{"formula": "ScGaAl2P4(110) surface", "sg": "P4/mmm, tetragonal", "case": "5.2 Å thick", "xc": "r²SCAN", "work function [eV]": 4.76}
{"formula": "TlInS2", "sg": "I222", "xc": "PET-OMat-S (machine-learned potential)", "formation energy [eV per atom]": -0.34}
{"formula": "orthorhombic PtGe(100) surface", "case": "8.7 Å thick", "xc": "PBE+rVV10L", "density of states within about 0.2 eV of the Fermi level [states/eV per atom]": 0.452}
{"formula": "CdPbSeTe", "sg": "P3m1", "case": "(11-20) surface, 9.2 Å film", "xc": "optB88-vdW", "remark": "doubtful: it includes the strain energy of another functional's geometry", "surface energy [J/m²]": 0.25}
{"formula": "ScCuS2(11-20) surface", "sg": "P3m1, trigonal", "case": "9.3 Å thick", "xc": "LAK", "electron affinity [eV]": 3.70}
{"formula": "CoNiSi2", "sg": "P21", "case": "(001) surface, 13.3 Å film", "xc": "revPBE", "remark": "doubtful: it includes the strain energy of another functional's geometry", "surface energy [J/m²]": 1.16}
{"formula": "Ru4AlGe3", "sg": "Im-3m, cubic", "xc": "PBE", "density [g/cm³]": 9.777, "mean distance to the nearest neighbour [Å]": 2.616, "lattice constant a [Å]": 6.041, "mean distance from Ge to its 8 nearest neighbours [Å]": 2.616, "mean distance from Al to its 8 nearest neighbours [Å]": 2.616}
{"formula": "Pt2GeSi(100) surface", "sg": "Pmma, orthorhombic", "case": "9.8 Å thick", "xc": "PBE", "calculated band gap [eV]": 0.00}
{"formula": "cubic CsSrCl3", "xc": "PBEsol", "remark": "doubtful", "hole mass (harmonic mean over directions) [m_e]": 2.025}
{"formula": "RuPt", "sg": "P4/mmm, tetragonal", "xc": "PBE", "resistivity times mean free path, ρλ (along c) [10⁻¹⁶ Ω m²]": 3.406}
{"formula": "zinc-blende GaAs", "sg": "F-43m", "case": "(110) surface, 22.4 Å film", "xc": "optB88-vdW", "calculated smallest direct gap [eV]": 0.422, "observed": "bulk GaAs (F-43m): band gap 1.51 eV (77 K, photoluminescence peak)"}
{"formula": "rock-salt ScN(001) surface", "case": "11.3 Å thick", "xc": "LAK", "electron affinity [eV]": 3.24}
{"formula": "gamma-MoC", "sg": "P-6m2, hexagonal", "case": "neutral B in an interstitial position, 36-site supercell", "xc": "PBE", "largest shift of a host atom [Å]": 0.061}
{"formula": "Hf4ZrSe10", "sg": "C2/m", "xc": "PBE+D3(BJ)", "remark": "doubtful: the gap is so narrow that the bands may be inverted", "electron effective mass [electron masses]": 0.40}
{"formula": "In2TeSe", "case": "sheet", "xc": "PBE", "calculated band gap [eV]": 1.38}
{"formula": "Ga3AsSb2", "sg": "P3m1, trigonal", "case": "neutral antisite As on the Sb sublattice (site 1 of 2), in-plane biaxial strain of +3%, (0001) orientation (pseudocubic {111}), 24-atom simulation cell", "xc": "LDA", "mean outward shift of the defect site's first shell of neighbours [Å]": -0.120, "largest shift of a host atom [Å]": 0.153}
{"formula": "zinc-blende BP", "sg": "F-43m", "case": "(110) surface, 4.8 Å film", "xc": "SevenNet-l3i5 (machine-learned potential)", "surface energy [J/m²]": 1.43}
{"formula": "MnCoPtNi(110) surface", "sg": "Pmm2, orthorhombic", "case": "8.5 Å thick", "xc": "PBEsol", "mean distance to the nearest neighbour [Å]": 2.462, "distance between the film's outermost nuclei [Å]": 6.674, "shortest distance between two atoms [Å]": 2.424}
{"formula": "ZrTa3C4", "sg": "Pm-3m, cubic", "case": "neutral Ta vacancy, 32-site supercell, all Δμ = 0 relative to the elemental phases", "xc": "PET-OMat-S (machine-learned potential)", "formation energy [eV]": 4.46}
{"formula": "rhombohedral Al4C3", "case": "Si-for-Al substitution (site 1 of 2), 1/16 substitution", "xc": "rSCAN", "remark": "doubtful", "net spin moment of the cell [μB]": 0.044, "largest spin moment on one atom [μB]": 0.001}
{"formula": "Pt3S2Se4", "sg": "P3m1, trigonal", "case": "Br-for-Se substitution (site 4 of 4), 25% Br substitution", "xc": "r2SCAN+D3(BJ)-ATM", "remark": "doubtful: it relaxed to a cell whose proportions differ from the given one's by over 8%", "density of states within about 0.4 eV of the Fermi level [states/eV per atom]": 0.404}
{"formula": "Cd3ZnS2Se2(010) surface", "sg": "Cm, monoclinic", "case": "6.2 Å thick", "xc": "LDA", "ionization energy [eV]": 6.08}
{"formula": "PdAu", "case": "(11-20) film, approximately 7 Å thick, {110} in cubic notation, with nickel replacing the outermost palladium", "xc": "PBEsol", "magnetic moment [μB per atom]": 0.21}
{"formula": "SnPtS2Se2", "sg": "Pm, monoclinic", "case": "sheet, 2 ML", "xc": "PBE+D3(BJ)", "calculated smallest direct gap [eV]": 1.083}